Simulation summary

Compound, Symmetry, System, experimental value, Theory, Remark, Result
GaSrPO, R3m, -, -, r²SCAN+rVV10, -, bulk modulus B_0 75 GPa
Sn₈Ru₁₆Ta₆Ti₂Sr₄K, I4/mmm, pair: Ta Ti, -, a learned potential, -, "lowest two-atom swap energy from a machine-learned potential (MLIP-relaxed cells, no DFT relaxation) 0.02 eV; ΔE of the lowest-energy other atomic arrangement vs. the reference crystal by machine-learning force field (minimal cells, or any cell if clearly more stable than the reference, MLFF-relaxed and not DFT-relaxed) -1 meV atom⁻¹"
BaHf6Ta2Sb4S24, C2/m, -, -, r2SCAN, -, bulk modulus B_0 21 GPa
TaIn₃Te₄, I4̄3m, -, -, r2SCAN, -, mass density 6.01 g/cc; energy relative to the most stable decomposition products 201 meV atom⁻¹; cohesive energy (E_coh) 3.28 eV per atom
GaCaN, P4/nmm, -, volume = 16.05 Å³/atom (diffraction), r2SCAN, -, mean atomic volume 15.9 A^3/atom
In₃Pd₄Sb₅, P4̄3m, -, -, r2SCAN, -, mean atomic volume 23.0 A^3/atom
Ti₃Cu₂O₇, P1̄, -, -, HSE06, -, theoretical band gap 2.28 eV
Y₂Lu₂C₃, C2, -, -, r²SCAN+rVV10, -, G 36 GPa; tensile modulus 95 GPa
Li3CuMo2O8, R3, "(21-31) surface, on: cation", -, r²SCAN+U, -, cation-site CO adsorption energy -1.43 eV; cation-site H₂O adsorption energy -0.89 eV; ΔΔE_ads(CO − H₂O) at a metal/metalloid ion site -0.53 eV
Mg4MnO5, I4/m, -, -, r²SCAN+rVV10, or more, maximum eigenvalue of the hole effective-mass tensor 50 m_0
NiPt, P2/m, -, -, r2SCAN, -, mean atomic volume 13.2 A^3/atom
RhZnSb, F-43m, (110) surface, -, r²SCAN+rVV10, -, surface formation energy 1.24 J m-2